Crystal, Space group, Case, lab value, Method, Calculated band gap [eV]
VGe2, "I4/mmm, tetragonal", strained +1.8% in shear between [001] and [110], -, HSE06, 0.0
ScRhTe, F-43m, -, -, B3LYP, 1.5
AlVO4, Fd-3m, -, -, PBEsol+DMFT, 3.7
B3NP2, "Imm2, orthorhombic", -, -, PBEsol0, 2.1
Cu2SiSe3, Cmc21, -, -, HSE06, 1.7
Mg3CdSeTe3, "Amm2, orthorhombic", -, -, GW (G0W0 from r2SCAN), 2.7
BaSrZr2O6, Imm2, -, -, rSCAN, 4.0
Si, Ia-3, +5.4% shear strain between [001] and [110], unstrained Si (Ia-3): band gap 0.03 eV (far-infrared transmission), MS-B86bl, 0.0
CoLuH6, "R-3m, rhombohedral", "under biaxial strain of +2.25% in the (0001) plane, other dimensions fixed", -, PBEsol, 1.1
Sn3Rh4Nb4Sb, "P-43m, cubic", biaxially strained by +1% in the (111) plane, -, HSE03, 0.0
Cd4BeS5, "I-4, tetragonal", external pressure of 2 GPa, -, HSE06, 2.7
AuTi2B2, "Cmmm, orthorhombic", -, -, r2SCAN, 0.0
Mo5V3, "P4/mmm, tetragonal", -, -, SG4, 0.0
NbTiN2, "I4_1/amd, tetragonal", -, -, HSEsol, 0.0
In4As2NP, "Cm, monoclinic", external pressure of 2 GPa, -, r2SCANh, 0.2
AcBr2I, "Cmcm, orthorhombic", +3% uniaxial strain parallel to [010], -, PBE0, 4.5
InLiNa2BrCl5, "P1, triclinic", -, -, HSE06, 4.9
F, "Cmce, orthorhombic", external pressure of 2 GPa, -, DD-r2SCANH, 12.1
InCuTe2, P-421m, on the lattice of ScCuTe2, "unstrained InCuTe2 (chalcopyrite, I-42d): band gap 0.95 eV (298 K)", r2SCAN, 0.0
ordered CdS0.2Se0.8, "R3m, rhombohedral", -, -, PBEsol, 0.5
TiHfSe2Te2, "P2/m, monoclinic", -, -, r2SCAN+D3(BJ), 0.0
GaInSc2N4, "R3m, rhombohedral", -, -, CAM-B3LYP, 5.5
CdZnAl4O8, R3m, -, -, HSE06, 4.3
ordered Ti0.75Hf0.25Zn, "P4/mmm, tetragonal", -, -, HSE06, 0.0
CaAgSeCl, R-3m, -, -, HSE06+D3, 2.6
AlCdInO4, R3m, -, -, vdW-DF3-opt1, 1.0
WTi2B6, "R-3m, rhombohedral", -, -, HSE06, 0.0
InKS, "P2_1/m, monoclinic", biaxially strained by +1% in the (001) plane, -, HSE06, 1.4
Ge3N4, "I-43d, cubic", -, -, M06-SX, 4.0
Ni2ZrMg, "Fm-3m, cubic", -, -, EV93, 0.0
Cu4LaBa, "P6/mmm, hexagonal", -, -, HSE12s, 0.0
Mg3Zn2O5, R-3m, -, -, DD-r2SCANH, 6.3